Computed values

formula & space group & case & experimental value & functional & remark & result \\
\hline
Ca₂HfNb₃Ir₄ & #21 & at 2 GPa & - & DFT-PBEsol & - & density of states within about 0.2 eV of the Fermi energy 0.382 states/eV per atom \\
Pb₇S₅Se₂ & #12 & (001) plane strained biaxially by -1.5% & - & DFT-PBEsol & - & calculated bandgap energy 0.00 eV \\
BaAl₄S₇ & #15 & - & - & MACE-MPA-0 (machine-learned potential) & - & E_form -1.28 eV atom⁻¹ \\
FePt₆Au & #123 & - & - & DFT (LDA) & - & largest local spin magnetic moment μ_spin 2.994 μ_B; orbital contribution to the magnetic moment of the most magnetic element 0.068 μ_B \\
Ti₂NbWCo₄Al₄ & #8 & - & - & SevenNet-l3i5 (machine-learned potential) & - & lowest zone-center optical phonon frequency (negative if imaginary) 53.90 cm-1 \\
HoCoC & #131 & at 2.5 GPa & - & DFT-r2SCAN & - & cell volume per atom 14.8 Å³ per atom \\
Mn₂SSe₂ & #166 & - & - & r2SCAN+rVV10 & doubtful: it includes the strain energy of another functional's geometry & E_form -0.80 eV atom⁻¹ \\
CCl3F3Si & C2/m & - & - & HSE06+D3 & - & calculated direct band gap 7.924 eV \\
Y₂AuCd & #225 & - & - & PET-MAD-S 1.6 (machine-learned potential) & - & cell volume per atom 24.3 Å³ per atom \\
MgCdBe₂Se₄ & #156 & - & - & WC & - & calculated direct band gap 1.468 eV \\
Pb₂Hg₂STe₃ & #156 & at the lattice parameters of Cd₂Hg₂STe₃ & - & DFT-HSE06 & - & calculated direct band gap 0.638 eV \\
body-centered cubic Zr & - & - & volume = 23.72 Å³/atom (diffraction) & DFT-PBEsol & - & cell volume per atom 21.7 Å³ per atom \\
LaNi₄Ag & #216 & - & - & DFT-r2SCAN & - & density of states within about 0.2 eV of the Fermi energy 1.054 states/eV per atom; G_Hill 49.24 GPa; aggregate Young's modulus Y (VRH) 131.5 GPa; elastic modulus C11 188.6 GPa; elastic modulus C12 104.9 GPa; elastic modulus C44 54.89 GPa \\
C₉H₁₁ClN₂O & #2 & at 0.5 GPa & - & HSE06+D3 & - & longest O bond length in the first coordination shell 0.980 Å; change in cell volume -3.833 % \\
Hf₃ZrC₃N & #38 & - & - & DFT-r2SCAN & - & calculated bandgap energy 0.00 eV \\
D03 Fe₃Ge & - & (110) plane strained biaxially by -1% & unstrained Fe3Ge (P63/mmc): volume = 12.21 Å³/atom (diffraction) & MACE-MPA-0 (machine-learned potential) & - & cell volume per atom 11.8 Å³ per atom \\
SrLi4Ge3 & P4/mmm & - & - & DFT-HSE06 & - & calculated bandgap energy 0.00 eV \\
LaO₂ & #136 & - & - & rSCAN & doubtful: a missing or small moment may come from starting with too little spin, or none & density of states within about 0.2 eV of the Fermi energy 0.295 states/eV per atom \\
GeCoSi & #62 & - & - & PET-OMat-S (machine-learned potential) & - & E_form -0.11 eV atom⁻¹ \\
Ti₂IrAl₅ & #12 & - & - & DFT-r2SCAN & - & cell volume per atom 15.3 Å³ per atom \\
Ta₃WB₃ & #160 & under uniaxial strain of +1.5% in the [0001] direction & - & DFT-r2SCAN & - & strain averaged over the two transverse directions -0.471 % \\
GeS2 & Pa-3 & - & - & r2SCAN-L & - & density of states within about 0.4 eV of the Fermi energy 0.356 states/eV per atom \\
Mo₃Ir₄Co & #35 & - & - & DFT-PBEsol & - & bulk modulus K 322 GPa \\
CuAu-I InAlAs₂ & - & at 2 GPa & - & DFT (LDA) & - & calculated bandgap energy 0.64 eV \\